Formula & Space group & System & expt. & Theory & Remark & Volume [Å³/atom] \\
\hline
Fe2SnPb & Imm2 & - & - & BEEF-vdW & - & 19.8 \\
CdSeTeZn & I212121 & 8 GPa & - & r2SCAN+SOC & - & 25.3 \\
rutile TiO2 & P42/mnm & - & volume 10.40 Å³/atom (diffraction) & PET-OMAD-S (machine-learned potential) & - & 10.3 \\
wurtzite GaN & P63mc & +1% biaxial strain in the (10-10) plane & unstrained GaN (P63mc): volume 11.52 Å³/atom (diffraction) & PBEsol & - & 11.5 \\
BaCaO4Sn & Cmcm & - & - & SevenNet-0 (machine-learned potential) & - & 15.7 \\
HfInN2 & P4/mmm & - & - & PET-OMAD-S (machine-learned potential) & - & 12.2 \\
Au4SnSiBi4 & Pm & -0.75% biaxial strain in the (001) plane & - & r2SCAN & - & 26.1 \\
YPb2SbO6 & C2/m & - & YPb2SbO6 (C2/c): volume 14.33 Å³/atom (300 K, diffraction) & vdW-DF2 & - & 15.5 \\
B2CrV3 & Fmm2 & - & - & PBEsol & - & 9.9 \\
LaMnCoGe2 & I-4m2 & - & - & r2SCAN+rVV10 & doubtful & 18.3 \\
C2NV3 & Immm & - & - & r2SCAN & - & 8.8 \\
ZrPdZn2 & Imm2 & - & - & WC & - & 15.6 \\
YPdAg4 & R3m & - & - & optB86b-vdW & - & 18.7 \\
Ba2NiSi3 & Pmm2 & - & - & LDA & - & 23.2 \\
AgAuZnZr & Imm2 & - & - & r2SCAN & - & 17.6 \\
titanium arsenide & P63/mmc & +3% strain applied along the [11-20] axis & - & HSE06 & - & 17.1 \\
AsIn5P3Sb & Cm & biaxial ε∥ = +0.75%, (001) plane & - & PET-MAD-S 1.6 (machine-learned potential) & - & 28.1 \\
Ca2Rh3Zn & R-3m & - & - & PBEsol & - & 17.3 \\
MnNiRhTa & I-4m2 & - & - & MACE-MPA-0 (machine-learned potential) & not the ground state & 14.0 \\
Ti3C2N & P-3m1 & - & - & MACE-MPA-0 (machine-learned potential) & - & 10.0 \\
gold difluoride & Cmce & +2% strain applied along the [001] axis & - & rVV10 & - & 15.8 \\
CaGeRhSi2 & I4mm & - & - & PET-OMat-S (machine-learned potential) & - & 18.1 \\
Ca6S3SeTe2 & C2 & - & - & PET-OMat-S (machine-learned potential) & - & 27.0 \\
boron bromide & P63/m & 1 GPa & BBr3 (P63/m) at ambient pressure: volume 30.65 Å³/atom (diffraction) & rVV10 & - & 27.2 \\
SiP & C2/m & +3% uniaxial strain along [010] & unstrained SiP (Cmc21): volume 20.64 Å³/atom (293 K, diffraction) & rVV10 & - & 21.1 \\
MgZnTe2 & Pmn21 & - & - & r2SCAN & - & 31.1 \\
CaLa & R-3m & - & - & r2SCAN+D3(BJ) & - & 39.0 \\
PbCdSn2Se4 & P2/m & +0.75% uniaxial strain along [100] & - & r2SCAN+SOC & - & 26.8 \\
Cd3MgS2Se2 & R3m & - & - & HSE06 & - & 26.5 \\
Ag2ScSe6Sr2Y & Cm & - & - & r2SCAN & - & 25.4 \\
Br6CsHgLa & P312 & 1 GPa & - & LAK & - & 39.4 \\
Hf3PbO8 & Immm & -1% biaxial strain in the (001) plane & - & r2SCAN & - & 12.7 \\